DFT results

NaCl-type RbH, (0 0 1) surface plane, 11.9 Å thick film | HSE06@PBE | calculated band gap 3.53 eV; vs measured: bulk RbH (Fm-3m): band gap 4.91 eV (powder, optical transmission)
PbZnSSe (space group P3m1, No. 156), (11-20) surface plane, 3.9 Å thick film | DFT-PBEsol (remark: doubtful: the cells may differ in a second way, such as a distortion that only some of them made, so their differences needn't come from the stated change) | calculated band gap 2.73 eV
WZ AlAs, (11-20) surface plane, 8.1 Å thick film | DFT-PBEsol | calculated band gap 1.68 eV; vs measured: bulk AlAs (zinc blende, F-43m): band gap 2.2 eV (300 K)
Ga<sub>3</sub>As<sub>2</sub>Sb (space group Imm2, No. 44), (0 1 0) surface plane, 6.3 Å thick film | PBE+D3(BJ) (remark: doubtful: the gap is so narrow that the bands may be crossed or inverted) | calculated band gap 0.04 eV
ordered Sr<sub>0.5</sub>Ca<sub>0.5</sub>Br<sub>2</sub> (space group R-3m, No. 166) | HSE06@PBE | calculated band gap 5.07 eV
Mg<sub>2</sub>CdZnO<sub>4</sub> (space group P4mm, No. 99) | DFT-PBEsol | calculated band gap 0.35 eV
InGa3Se4 (space group Cm), sheet, 2 layers | rev-vdW-DF2 | calculated band gap 1.14 eV
GaB<sub>2</sub>As<sub>3</sub> (space group Cmc2<sub>1</sub>, No. 36) | HSE06@PBE | calculated band gap 1.47 eV
HfSnS<sub>2</sub>Se<sub>2</sub> (space group Pm, No. 6), isolated sheet, N = 2 layers | DFT (LDA) | calculated band gap 0.00 eV
RuCoNiAl (space group F-43m, No. 216) | DFT-PBE | calculated band gap 0.00 eV
tetragonal LaOCl (space group P4/nmm, No. 129), (1 0 0) surface plane, 4.1 Å thick film | DFT-PBE | calculated band gap 4.65 eV
GeSiO4 (space group I41/amd) | DFT-PBE | calculated band gap 1.80 eV
1T-HfSe2 (space group P-3m1), sheet, 4 layers | r2SCAN+rVV10 | calculated band gap 0.66 eV; vs measured: HfSe2 (P-3m1): band gap 1.13 eV (n-type)
PtS<sub>2</sub> (space group P-3m1, No. 164) | DFT-r2SCAN (remark: doubtful: so small a gap may close between the k-points) | calculated band gap 0.09 eV; vs measured: band gap 0.95 eV
Cd<sub>2</sub>Al<sub>4</sub>Se<sub>3</sub>S<sub>5</sub> (space group Cm, No. 8) | HSE06@PBE | calculated band gap 2.74 eV
ordered Si<sub>0.5</sub>Ge<sub>0.5</sub> (space group Pmma, No. 51), (1 0 0) surface plane, film thickness: 7.9 Å, termination: H | HSEsol | calculated band gap 1.85 eV; vs measured: Si0.5Ge0.5 (alloy, amorphous): optical gap 1.43 eV (film, hydrogenated a-Si,Ge:H, about 50 at.% Ge, magnetron sputtered, Tauc plot)